tetragonal ZrO$_{2}$(100), film 7.2 angstroms in thickness | DFT-PBE (remark: doubtful: the cells may differ in a second way, such as a distortion that only some of them made, so their differences needn't come from the stated change) | E$_{vac}$ − E$_{VBM}$ 6.06 eV
FeCo4 (space group I4/mmm), (110) surface, 5.2 Å film | EAM (force field) | surface energy γ 2.00 J/m^2
IrNiSi$_{2}$, (010)-oriented slab, ~12 Å thick, indexed on the ordered crystal's axes, outermost Ir replaced by Co | r2SCAN+rVV10 | WF 4.58 eV
cubic Fe$_{3}$Si(110) (space group Fm$\bar{3}$m, No. 225), film 9.9 angstroms in thickness | DFT-PBE | DOS near E$_{F}$ (about ±0.2 eV) 0.904 states/eV per atom | spin polarization around the Fermi energy -30.13 % | maximum local spin moment 2.619 Bohr magnetons
rhombohedral MgFeO$_{2}$(11$\bar{2}$0) (space group R$\bar{3}$m, No. 166), film 4.4 angstroms in thickness | MACE-MPA-0 (machine-learned potential) | surface energy γ 1.55 J/m^2
hexagonal GaN(10$\bar{1}$0), film 8.4 angstroms in thickness | PBE+D3 | E$_{vac}$ − E$_{CBM}$ 3.99 eV [measured: electron affinity 4.06 eV ((10-10) face, scanning tunnelling spectroscopy in vacuum)]
monoclinic Al$_{4}$As$_{2}$PSb (space group Pm, No. 6) | SCAN | ΔE$_{f}$ -0.49 eV atom⁻¹
trigonal InGa$_{2}$AlAs$_{4}$ (space group P3m1, No. 156), neutral V$_\text{As}$ (next to 3 Ga and 1 In), supercell of 32 atoms | PBE0 (remark: doubtful) | net μ$_{spin}$ per cell 0.500 Bohr magnetons | maximum local spin moment 0.065 Bohr magnetons
trigonal ordered MoS$_{1.75}$Se$_{0.25}$ (space group P3m1, No. 156) | PET-OMat-S+D3(BJ) (machine-learned potential) | shear modulus (VRH average) 36.02 GPa | E$_{VRH}$ 89.74 GPa | C$_{11}$ 207.0 GPa | C$_{12}$ 54.17 GPa | C$_{13}$ 12.29 GPa | C$_{33}$ 61.87 GPa
eta-AuSn$_{4}$(001) (space group Ccce, No. 68), film 6.6 angstroms in thickness | DFT-PBE | WF 4.03 eV
tetragonal ReNCl$_{4}$ (space group I4, No. 79), neutral V$_\text{Re}$, supercell of 24 atoms | rev-vdW-DF2 | net μ$_{spin}$ per cell 0.997 Bohr magnetons | maximum local spin moment 0.437 Bohr magnetons
ZrTiSi2Ge2 (space group P2) | MS2 (remark: doubtful: it includes the strain energy of another functional's geometry) | ΔE$_{f}$ -0.49 eV atom⁻¹
monoclinic Mg$_{2}$Cd$_{2}$S$_{2}$TeSe (space group Pm, No. 6) | DFT-PBEsol | hole effective mass (harmonic mean over directions) 0.416 m₀ | mixing enthalpy with respect to Pm Cd$_{4}$S$_{2}$TeSe and Pm Mg$_{4}$S$_{2}$TeSe 1.308 meV per atom
rhombohedral ordered In$_{0.5}$Al$_{0.5}$Sb(11$\bar{2}$0) (space group R3m, No. 160), film 4.5 angstroms in thickness | DFT-PBEsol | E$_{vac}$ − E$_{CBM}$ 3.78 eV
tetragonal Ni$_{3}$CuAl$_{4}$ (space group P4/mmm, No. 123) | DFT-r2SCAN | DOS near E$_{F}$ (about ±0.4 eV) 0.313 states/eV per atom
rock-salt ZnO (space group Fm$\bar{3}$m, No. 225) | DFT-PBE | atomic volume 10.2 A^3/atom [measured: ZnO (P63mc): volume 11.80 Å³/atom (diffraction)]
trigonal Ti$_{3}$Co$_{3}$Ge$_{2}$Si (space group P3, No. 143), Pb$_\text{Ge}$ (next to 6 Co and 3 Ti), substitution level 1/6 | DFT-PBEsol | energy of substitution 2.30 eV
monoclinic LiAgF$_{4}$(001) (space group P2$_{1}$/c, No. 14), film 12.1 angstroms in thickness | DFT-PBEsol | E$_{vac}$ − E$_{CBM}$ 7.78 eV
orthorhombic Hf$_{3}$ZrCN(010) (space group Amm2, No. 38), film 7.5 angstroms in thickness | PET-OMat-S (machine-learned potential) | surface energy γ 1.73 J/m^2
trigonal Pt$_{3}$S$_{2}$Se$_{4}$ (space group P$\bar{3}$m1, No. 164), neutral Se$_\text{Pt}$ (next to 3 S and 3 Se), supercell of 36 atoms | PBE+D3(BJ) | average outward displacement of the defect's nearest neighbors 0.135 Å | maximum displacement of a host atom from its unrelaxed position 0.175 Å
orthorhombic ordered W$_{0.5}$Mo$_{0.5}$ (space group Cmme, No. 67) | DFT (LDA) (remark: doubtful: it includes the strain energy of another functional's geometry) | ΔE$_{f}$ 0.01 eV atom⁻¹
bcc Fe (space group Im-3m), (001) surface, 11.3 Å film | DFT-PBEsol (remark: doubtful: it includes the strain energy of another functional's geometry) | surface energy γ 3.08 J/m^2 [measured: Fe (Im-3m): mean surface energy 2.1 J/m² (generally measured just below the melting point)]
rhombohedral ordered Zr$_{0.5}$Ti$_{0.5}$Ge(11$\bar{2}$0) (space group R$\bar{3}$m, No. 166), film 5.7 angstroms in thickness | revPBE | DOS near E$_{F}$ (about ±0.2 eV) 0.770 states/eV per atom
RuFe2Ni (space group P4/mmm), (110) surface, 6.3 Å film | PET-OMat-S (machine-learned potential) | surface energy γ 2.14 J/m^2
BaSrTiO4 (space group I4mm), (100) surface, 9.8 Å film | DFT-PBEsol | surface energy γ 1.00 J/m^2
orthorhombic W$_{2}$MoSi$_{6}$ (space group Fmmm, No. 69), Nb$_\text{W}$, substitution level 1/6 | PET-OMat-S (machine-learned potential) | energy of substitution -0.40 eV
tetragonal Cu$_{2}$Zn (space group I4/mmm, No. 139) | DFT-r2SCAN | DOS near E$_{F}$ (about ±0.2 eV) 0.282 states/eV per atom
orthorhombic Ga$_{3}$Al$_{3}$P$_{4}$As$_{2}$ (space group Pmm2, No. 25) | DFT-PBE | lattice parameter a 3.949 Å | b-axis length 3.950 Å | unit cell dimension c 16.74 Å
NiPd, (110)-oriented slab, ~8 Å thick ({100} of the parent cubic lattice), outermost Ni replaced by Cu | DFT-PBEsol | DOS near E$_{F}$ (about ±0.2 eV) 1.448 states/eV per atom | spin polarization around the Fermi energy -64.86 % | maximum local spin moment 0.783 Bohr magnetons
tetragonal InBi(100) (space group P4/nmm, No. 129), film 9.8 angstroms in thickness | RPBE | WF 3.59 eV
Ga2TeSe (space group P3m1) | r2SCAN+D3(BJ) (remark: doubtful: it includes the strain energy of another functional's geometry) | ΔE$_{f}$ -0.52 eV atom⁻¹
rock-salt LuS (space group Fm-3m), (110) surface, 11.3 Å film | MACE-MPA-0 (machine-learned potential) | surface energy γ 0.86 J/m^2